Calculated properties

compound, symmetry, system, measured, method, average volume per atom [A^3/atom]
In0.754Al0.246P, F-43m, random alloy, -, r2SCAN+rVV10, 24.1
Y2Mn2Si2C, No. 12, -, -, DFT-r2SCAN, 16.5
wurtzite CoO, No. 186, -, CoO (Fm-3m): volume 9.65 Å³/atom (diffraction), r2SCAN+U, 11.9
U2SbN2, No. 139, -, volume 18.70 Å³/atom (diffraction), DFT-r2SCAN, 18.8
NiSiGe (25% Ge), No. 62, random-alloy phase, -, DFT-r2SCAN, 12.2
rhenium technetium sulfide (ReTcS4), No. 2, -, -, r2SCAN+rVV10, 18.3
V3Ge0.5Al0.5, Pm-3n, random alloy, -, DFT-r2SCAN, 13.7
La3Ta0.2Sb0.8O7, No. 63, random-alloy phase, -, DFT-r2SCAN, 15.0
potassium technetium bromide (KTcBr5), No. 2, -, -, r2SCAN+rVV10, 29.8
Lu(OH)2Br, No. 11, -, -, r2SCAN+rVV10, 12.1
alpha-Ti3SiC2, -, -, volume 11.96 Å³/atom (diffraction), DFT-r2SCAN, 12.0
gallium niobium oxide (GaNbO4), No. 12, -, GaNbO4 (C2): volume 12.59 Å³/atom (diffraction), DFT-r2SCAN, 12.4
Cu2HgSiSe3.583S0.417, No. 31, random-alloy phase, -, DFT-r2SCAN, 22.2
thallium technetium fluoride (Tl3TcF7), No. 8, -, -, r2SCAN+rVV10, 18.8
calcium titanium oxide (Ca2Ti3O8), No. 12, -, -, DFT-r2SCAN, 12.3
Bi2Fe3AlO9, Pbam, random alloy, -, r2SCAN+U, 13.2